HSE06 run on BaYAgTe3 in Cmcm, Cs substituting for Ba, 1 in 6 (remark: doubtful: a missing or small moment may come from starting with too little spin, or none) finished: calculated widest gap near the Fermi level = 1.400 eV, calculated gap between filled and empty levels = 0.000 eV
HSE06 run on monoclinic MgO8Ta2Ti in No. 5, point defect Ti_Ta⁰ (8-fold site), 24-atom cell finished: calculated widest gap near the Fermi level = 3.555 eV, calculated gap between filled and empty levels = 0.000 eV, net spin moment of the cell = 1 μB, largest spin moment on one atom = 0.141 μB
HSE06 run on orthorhombic CsTe3YZn in No. 63, point defect Ni_Zn, 1 in 6 (remark: doubtful) finished: calculated widest gap near the Fermi level = 1.296 eV
r²SCAN+D3(BJ)-ATM run on ilmenite-type O3TiZn in No. 148, point defect Hg_Zn, 1 in 8 finished: calculated widest gap near the Fermi level = 3.254 eV, calculated gap between filled and empty levels = 3.254 eV [observed: undoped O3TiZn (R-3): band gap 3.1 eV]
r2SCAN run on monoclinic BaSe3Si in No. 12, point defect As_Se (3-fold site), 16.7% As finished: calculated widest gap near the Fermi level = 1.753 eV, calculated gap between filled and empty levels = 0.000 eV
HSE06 run on orthorhombic Cd12Hg4PS15 in No. 44 finished: calculated widest gap near the Fermi level = 1.032 eV, calculated gap between filled and empty levels = 0.000 eV
HSE06 run on KAuH3 in I4/mmm, Sr substituting for K, 1 in 8 finished: calculated widest gap near the Fermi level = 1.761 eV, calculated gap between filled and empty levels = 0.000 eV
PBEsol run on tetragonal Cl5Cs2OTa in No. 107 finished: calculated widest gap near the Fermi level = 2.707 eV, calculated gap between filled and empty levels = 2.707 eV
HISS run on monoclinic CdHg5Se2Te4 in No. 8, point defect Vac_Te⁰ (site 1 of 4), 36-atom cell (remark: doubtful) finished: calculated widest gap near the Fermi level = 0.902 eV, calculated gap between filled and empty levels = 0.902 eV
HSE06 run on Ta2O5 in Pmmn, Sb substituting for Ta, 6.25% Sb finished: calculated widest gap near the Fermi level = 3.869 eV, calculated gap between filled and empty levels = 3.869 eV [observed: undoped Ta2O5 (Amm2): band gap 4.0 eV (powder, diffuse reflectance)]
HSE06 run on KFeFCl2 in P4/mmm, Cs substituting for K, 1 in 6 (remark: doubtful) finished: calculated widest gap near the Fermi level = 4.044 eV
HSE06 run on monoclinic GeHfNa2Se4 in No. 10 finished: calculated widest gap near the Fermi level = 0.909 eV, calculated gap between filled and empty levels = 0.909 eV